First-principles data

* Y5Cu4Ga (P4/mmm), at 2 GPa: r²SCAN lattice constant a 3.453 Å, lattice constant c 17.32 Å, density 6.179 g/cm³, mean distance to the nearest neighbour 2.984 Å, shortest distance from Y to its first shell of neighbours 2.972 Å, longest distance from Y to its first shell of neighbours 3.650 Å
* SnV<sub>2</sub>BaO<sub>6</sub> (P4/mmm, #123): r²SCAN lattice constant a 3.898 Å, lattice constant c 7.790 Å, density 6.369 g/cm³, mean distance to the nearest neighbour 2.097 Å
* Cu<sub>4</sub>AgIr<sub>3</sub> (Cm, #8), (001)-plane biaxial strain: -1%: r²SCAN lattice constant a 18.07 Å, lattice constant b 2.660 Å, lattice constant c 4.567 Å, density 14.61 g/cm³, mean distance to the nearest neighbour 2.593 Å, shortest distance from Cu to its first shell of neighbours 2.593 Å
* Cl (I-43m, #217): HSE06+D3 (remark: doubtful: two programs disagree under rev-vdW-DF2) lattice constant a 9.558 Å
* Pb<sub>3</sub>Si<sub>13</sub> (R3m, #160), at 6 GPa: r²SCAN lattice constant a 3.924 Å, lattice constant c 77.94 Å, density 4.729 g/cm³, mean distance to the nearest neighbour 2.353 Å, shortest distance from Si to its first shell of neighbours 2.286 Å, longest distance from Si to its first shell of neighbours 2.591 Å
* In2AlN2As (P3m1), +1% biaxial strain in the (0001) plane: r²SCAN lattice constant a 3.684 Å, lattice constant c 18.12 Å, density 5.608 g/cm³, mean distance to the nearest neighbour 2.123 Å, shortest distance from As to its first shell of neighbours 2.352 Å, longest distance from As to its first shell of neighbours 2.674 Å
* P<sub>4</sub>SeO<sub>7</sub> (P-1, #2): rev-vdW-DF2 lattice constant a 6.715 Å, lattice constant b 7.147 Å, lattice constant c 8.163 Å, density 2.784 g/cm³, mean distance to the nearest neighbour 1.631 Å, shortest distance from O to its first shell of neighbours 1.464 Å
* Mo3ReS6Te2 (Imm2), +1.5% biaxial strain in the (010) plane: r2SCAN+D3(BJ) lattice constant a 3.276 Å, lattice constant b 25.66 Å, lattice constant c 5.703 Å, density 6.383 g/cm³, mean distance to the nearest neighbour 2.461 Å, shortest distance from Re to its first shell of neighbours 2.409 Å
* ordered W0.5Mo0.5PAs (Cm), +2.25% equibiaxial strain in (010): r²SCAN lattice constant a 11.76 Å, lattice constant b 3.172 Å, lattice constant c 5.261 Å, density 8.319 g/cm³, mean distance to the nearest neighbour 2.380 Å, shortest distance from As to its first shell of neighbours 2.324 Å
* C<sub>6</sub>H<sub>9</sub>N<sub>3</sub>S<sub>2</sub> (P2<sub>1</sub>, #4), (001)-plane biaxial strain: +1.5%: rVV10 lattice constant a 6.150 Å, lattice constant b 7.523 Å, lattice constant c 10.27 Å, density 1.309 g/cm³, mean distance to the nearest neighbour 1.186 Å, shortest distance from C to its first shell of neighbours 1.084 Å
* C8H7BrO2Ru (P-1): r2SCAN+D3(BJ) lattice constant a 6.741 Å, lattice constant b 7.476 Å, lattice constant c 9.597 Å, density 2.331 g/cm³, mean distance to the nearest neighbour 1.232 Å, shortest distance from H to its first shell of neighbours 1.077 Å; vs experiment: a = 6.108, b = 6.854, c = 11.658 Å (single crystal, 150 K, single-crystal X-ray diffraction, on the paper's own axes)
* FeCo4Ni8 (C2/m), at 4 GPa: PBEsol lattice constant a 7.747 Å, lattice constant b 3.438 Å, lattice constant c 10.07 Å, density 9.458 g/cm³, mean distance to the nearest neighbour 2.423 Å, shortest distance from Fe to its first shell of neighbours 2.436 Å
* Fe<sub>4</sub>B<sub>3</sub> (C2/c, #15): PBEsol lattice constant a 6.355 Å, lattice constant b 4.924 Å, lattice constant c 7.540 Å, density 7.337 g/cm³, mean distance to the nearest neighbour 1.948 Å, β of the conventional cell 101.1 °
* Ca2SnO4 (Pbam), +3% biaxial strain in the (010) plane: HSE06 lattice constant a 5.919 Å, lattice constant b 9.484 Å, lattice constant c 3.364 Å, density 4.623 g/cm³, mean distance to the nearest neighbour 2.166 Å, shortest distance from O to its first shell of neighbours 2.012 Å; vs experiment: Ca2SnO4 (orthorhombic Pb2PtO4-type, Pbam): a = 5.75, b = 9.699, c = 3.266 Å (powder XRD, on the paper's own axes)
* InZr<sub>3</sub>N<sub>2</sub> (P6<sub>3</sub>/mmc, #194), at 16 GPa: r²SCAN lattice constant a 3.175 Å, lattice constant c 19.84 Å, density 7.987 g/cm³, mean distance to the nearest neighbour 2.367 Å
* Sn<sub>6</sub>Mn (Cmcm, #63), at 2 GPa: r²SCAN lattice constant a 8.930 Å, lattice constant b 6.663 Å, lattice constant c 11.57 Å, density 7.401 g/cm³, mean distance to the nearest neighbour 2.877 Å, shortest distance from Mn to its first shell of neighbours 2.795 Å